Calculated properties

[r2SCAN] monoclinic Sr₄Mg₂Sb₃As (#8): static dielectric constant = 14.3
[PBEsol] tetragonal Li₂TlBiO₄ (#121): static dielectric constant = 23.6
[r2SCAN] orthorhombic Al₂STe₂ (#44): static dielectric constant = 8.5
[PBEsol] tetragonal Sr₅SSe₄ (#139), P = 4 GPa: static dielectric constant = 10.6
[r2SCAN] Zn2GeO4 (Cmc21): static dielectric constant = 24.1 [experiment: Zn2GeO4 (R-3): static permittivity 7.02 (polycrystal, infrared dispersion analysis)]
[PBEsol] monoclinic ScVO₄ (#13), -1.6% axial strain in the [010] direction (remark: doubtful: two programs disagree under PBEsol): static dielectric constant = 30.1
[r2SCAN] monoclinic Sr₆STeSe₄ (#12), fixed Ba₆STeSe₄ cell: static dielectric constant = 20.7
[PBEsol] orthorhombic SrPb₄Se₄S (#71) (remark: doubtful): static dielectric constant = 80.3
[PBEsol] hexagonal RbBeSb (#187) (remark: doubtful): static dielectric constant = 10.4
[PBEsol] cubic Zn₃NF₃ (#221): static dielectric constant = 15.7
[r2SCAN] tetragonal SrHfO₃, (100)-plane biaxial strain: +1.5%: static dielectric constant = 37.5 [experiment: unstrained SrHfO3 (orthorhombic perovskite, Pnma): static permittivity 26.2 (300 K, parallel-plate capacitance)]
[PBEsol] monoclinic Rb₃Bi₃Te₂SSe₃ (#8) (remark: doubtful): static dielectric constant = 32.3
[r2SCAN] rock-salt CaO (Fm-3m), +1.6% uniaxial strain along [110]: static dielectric constant = 14.5 [experiment: unstrained CaO (Fm-3m): static permittivity 11.8 (283 K, dielectric measurement at 2 MHz)]
[r2SCAN] RbCdIrBr4Cl2 (C2), +1.2% biaxial strain in the (100) plane: static dielectric constant = 5.9
[PBEsol] rhombohedral KAsTe₂ (#160) (remark: doubtful): static dielectric constant = 42.8
[r2SCAN] Ga2Al3P3As2 (Imm2), at 1 GPa: static dielectric constant = 10.5
[PBEsol] rhombohedral SrBi₂ZrO₆ (#146), P = 6 GPa: static dielectric constant = 29.7
[PBEsol] cubic CdHe₂SnF₆ (#225): static dielectric constant = 5.4
[LDA] trigonal RbScS₂O₈ (#164): static dielectric constant = 7.3
[r2SCAN] monoclinic ZnSc₂GeN₄ (#6): static dielectric constant = 13.1
[PBEsol] tetragonal NaHgSbS₄ (#82): static dielectric constant = 12.5
[LDA] hexagonal AsTeCl (#186) (remark: doubtful): static dielectric constant = 34.5
[r2SCAN+D3(BJ)] monoclinic LiN₃ (#12): static dielectric constant = 8.4
[PBEsol] scheelite-type CaMoO₄, (110)-plane biaxial strain: +3%: static dielectric constant = 13.2 [experiment: unstrained CaMoO4 (scheelite, tetragonal, I41/a): static permittivity 10.79 (ceramic, microwave dielectric measurement)]
[r2SCAN] α-ZnP₂: static dielectric constant = 9.9 [experiment: ZnP2 (P21/c): static permittivity 10.1 (along b)]
[r2SCAN] hexagonal BaSr₂BPO₃ (#186): static dielectric constant = 12.3
[r2SCAN] orthorhombic InAl₄P₅ (#44), sheared by +4.5% between the [100] and [001] axes: static dielectric constant = 10.1
[r2SCAN] orthorhombic RbKNa₂SeS (#44): static dielectric constant = 8.5
[r2SCAN+D4] tetragonal RbCl₂ (#139), fixed CsCl₂ cell: static dielectric constant = 8.5
[PBEsol] rhombohedral LiMgH₃ (#161), sheared by +1.5% between the [112̄0] and [11̄00] axes: static dielectric constant = 10.7
[r2SCAN] orthorhombic HfZrSn₂O₈ (#71): static dielectric constant = 17.4
[r2SCAN+D3(BJ)] tetragonal Zn₂SnGeP₄ (#82), sheared by +3.6% between the [100] and [001] axes: static dielectric constant = 12.5